According to HISS+SOC, La2GaSi3 (Pmm2) (constrained to the Sr2GaSi3 lattice) has a computed band gap of 0.0 eV. At the r²SCAN level, GaAl3AsP2Sb (Cm) shows a hole effective mass mh* harmonically averaged over directions of 0.254 m0, a highest zone-center phonon frequency of the computed cell of 404.2 1/cm and an excess enthalpy over a mechanical mixture of R3m GaAl3P3Sb and R3m GaAl3As3Sb of 2.709 meV per atom. According to HSE03, Au2CuSn (R3m) has a cell volume per atom of 19 Å3/atom. According to HSE, ZrCu4Ga (F-43m) has a computed band gap of 0.0 eV. At the PET-OMat-S (machine-learned potential) level, Y2NiZn (Fm-3m) shows a longitudinal wave velocity of the polycrystalline aggregate of 4.245 km/s, a vt (polycrystal) of 2.103 km/s and a Debye characteristic temperature from elastic data of 255.1 K. According to PET-OMat-S (machine-learned potential), In3AlSb2As2 (R3m) has a lowest zone-centre optic mode frequency (negative when imaginary) of 28.14 1/cm. According to HSE, rutile IrO2 has a mean density of states in a window of roughly ±0.4 eV centred on EF of 0.353 states/eV per atom. According to PET-OMat-S (machine-learned potential), CdGeAsSb (Cc) (+2% biaxial strain in the (100) plane, other dimensions held) has a lowest zone-centre optic mode frequency (negative when imaginary) of 39.68 1/cm. At the r²SCAN level, Ga2STe2 (Imm2) (at p = 6 GPa) shows a cell volume per atom of 25 Å3/atom. According to rev-vdW-DF2, AgTlS (P4/nmm) has a cell volume per atom of 23 Å3/atom. According to GGA-PBEsol, CuAuAl2S4 (I-4) (remark: doubtful) has an average high-frequency dielectric constant of 7.512 and a zero-frequency electronic refractive index (directional average) of 2.741. At the LAK level, CaAl2Si2-type BaCd2As2 shows a cell volume per atom of 29 Å3/atom. At the r2SCAN+SOC level, Zr2AgZn (P4/mmm) shows a formation enthalpy of -0.1 eV per atom. According to HSE06+D3, 1T-PtS2 (P-3m1) (+1.5% biaxial strain in the (10-10) plane) has a lowest zone-centre optic mode frequency (negative when imaginary) of 322.4 1/cm. According to GGA-PBEsol, Mn2CoMoO6 (R3) has a mean density of states in a window of roughly ±0.2 eV centred on EF of 0.306 states/eV per atom, a near-EF spin polarization of -75.27 %, a Voigt–Reuss–Hill shear modulus of 60.02 GPa, an E_VRH of 166.2 GPa, an elastic stiffness c11 of 285.6 GPa and an elastic stiffness c12 of 185.3 GPa. Measurements on unstrained PbO (P4/nmm) find a volume of 19.64 Å³/atom (2 K, diffraction). According to rVV10, alpha-PbO (P4/nmm) (-0.8% uniaxial strain along [100]) has a cell volume per atom of 21 Å3/atom. According to SevenNet-0 (machine-learned potential), AgZnPO4 (I-4) (+1.6% biaxial strain in the (001) plane, other dimensions held) has an energy difference ΔE with respect to the unstrained lattice of 3.493 meV per atom and an average of the two in-plane principal stresses (tension taken as positive) of 2.280 GPa. According to PET-MAD-S 1.6 (machine-learned potential), Ge4RuP4 (P1) has a cell volume per atom of 18 Å3/atom. At the SevenNet-0 (machine-learned potential) level, CdSiF6 (R-3) (remark: without LO-TO splitting) shows a highest Γ-point phonon frequency of 672 1/cm. According to evGW0@r2SCAN, Li2BiIO6 (Fm-3m) has a computed Eg^dir of 4.313 eV. According to MS1, Ba4SiGeO8 (Pmn21) has a cell volume per atom of 17 Å3/atom. At the rMS-RPBEl level, Zn4Pb2Se4TeS (Cm) shows a computed band gap of 1.4 eV. According to HSE, MgHgSn2As3P (P1) (+2.25% biaxial strain in the (001) plane) has a computed band gap of 0.5 eV. According to GGA-PBEsol, Sn4Se7S (R3m) has a Voigt–Reuss–Hill shear modulus of 21.79 GPa, an E_VRH of 54.19 GPa, a highest zone-center phonon frequency of the computed cell of 277.7 1/cm, an excess enthalpy over a mechanical mixture of Fd-3m SnS2 and Fd-3m SnSe2 of 1.995 meV per atom, a Poisson's ratio νH in the Hill approximation of 0.244 and a longitudinal wave velocity of the polycrystalline aggregate of 3.378 km/s. At the HSE level, Ba2Te2SeS (P1) shows a cell length a of 5.182 Å, a lattice parameter b of 5.666 Å, a c-axis length of 8.809 Å, a density of 4.808 g cm⁻³, a mean nearest-neighbor separation of 2.795 Å and a shortest Ba nearest-neighbour distance of 3.302 Å. According to HSEsol, Mg4ZnCd3Al4 (P-43m) has a computed band gap of 0.0 eV. According to HSE, Al2BAs3 (I-4m2) has a computed band gap of 1.5 eV. At the r²SCAN level, NaAuBaTeSe (P2) (-2.4% uniaxial strain along [010], other dimensions held) shows a lowest zone-centre optic mode frequency (negative when imaginary) of 37.42 1/cm, an average high-frequency dielectric constant of 5.492 and a zero-frequency electronic refractive index (directional average) of 2.344. According to GGA-PBEsol, K5AuBr4 (C2/m) has a formation enthalpy of -1.5 eV per atom. According to r2SCAN+D3(BJ)-ATM, LiAg3TiSe4 (P-43m) has a cell volume per atom of 25 Å3/atom. According to AM05, Nb2Rh (I4/mcm) (remark: doubtful: it includes the strain energy of another functional's geometry) has a formation enthalpy of -0.2 eV per atom. At the r²SCAN level, Ca2CuAl7 (P4mm) shows a cell volume per atom of 20 Å3/atom.